Compound; Space group; Method; Remark; Result; lab value
T′-phase neodymium cuprate; -; revTPSS; without LO-TO splitting; top zone-centre optical mode 506 cm^-1; highest zone-centre phonon 510 cm⁻¹ (single crystal, 300 K, infrared reflectance)
Ruddlesden-Popper Ba₃Zr₂S₇; P4₂/mnm; r²SCANh; -; calculated smallest direct band-gap energy E_g,dir 1.73 eV; band gap 1.28 eV (single crystal, 295 K, photoluminescence peak)
fluorite-type SrCl2; Fm-3m; r²SCAN+D3; -; high-frequency dielectric constant ε_∞ 2.79; electronic permittivity 2.72 (fluorite)
AlB2-type titanium diboride; P6/mmm; r2SCAN; -; volume per atom 8.5 Å^3/atom; volume 8.59 Å³/atom (diffraction)